DFT-PBE predicts that B2 nickel monoaluminide has an a-axis lattice constant of 2.893 angstrom, a crystal density of 5.876 g/cc, a mean nearest-neighbour (NN) spacing of 2.505 angstrom, a min. Al–1NN distance of 2.505 angstrom and a longest Al bond length in the first coordination shell of 2.505 angstrom. As measured, NiAl (Pm-3m) has a = 2.91 Å (β, ordered bcc) and a density of 5.86 g/cm³. DFT-PBE predicts that the hafnium zirconium oxide HfZr2O6 [No. 71] (4 GPa) has an electron effective mass m* of 0.83 m_0. DFT (LDA) predicts that the barium aluminum titanium oxide BaAl2TiO6 [No. 155] has a lowest zone-center optical phonon frequency (negative if imaginary) of -332.2 cm⁻¹. SevenNet-l3i5 (machine-learned potential) predicts that SnAsO3 [No. 225] has a lowest zone-center optical phonon frequency (negative if imaginary) of -228.7 cm⁻¹. MACE-MPA-0 (machine-learned potential) gives the gallium aluminum arsenide GaAl2As3 [No. 119] (under biaxial strain of +2% in the (001) plane) a volume per atom of 23.9 Å3/atom. DFT-PBE predicts that galena (lead sulfide) [No. 225] (under biaxial strain of +0.75% in the (001) plane) has an E_strained − E_unstrained of 1.104 meV per atom and a half-trace of the in-plane stress tensor (compression negative) of 0.973 GPa. DFT-PBEsol gives Cs3As5O9 [No. 157] an a-axis lattice constant of 8.464 angstrom, a cell parameter along the c axis of 6.077 angstrom, a crystal density of 4.041 g/cc and a mean nearest-neighbour (NN) spacing of 1.974 angstrom. In the lab, Cs3As5O9 (P31m) shows a = 8.455, c = 6.026 Å (diffraction). PET-MAD-S 1.6 (machine-learned potential) predicts that hcp lithium (uniaxial [11-20] strain of +2%, laterally clamped) has an E_strained − E_unstrained of 0.621 meV per atom and a uniaxial stress (+ tensile, − compressive) of 0.437 GPa. DFT-PBE gives the scandium iron germanide Sc6Fe16Ge7 [No. 225] a volume per atom of 13.7 Å3/atom. DFT-PBEsol gives the cesium nickel oxide Cs2NiO2 [No. 139] (under biaxial strain of -2.4% in the (001) plane) an εzz (z normal to the (001) plane) of 1.946 %. SevenNet-l3i5 (machine-learned potential) gives rhombohedral perovskite cesium germanium chloride ([1-100] axis strained uniaxially by +0.75%) a volume per atom of 34.9 Å3/atom. DFT-PBE gives Co [Fm-3m] (spins alternating (111) planes) a crystal density of 9.537 g/cc and a mean nearest-neighbour (NN) spacing of 2.439 angstrom. Experiment gives Co (fcc, Fm-3m) a density of 8.73 g/cm³ (phase not stable at 20 C, measurement temperature unclear).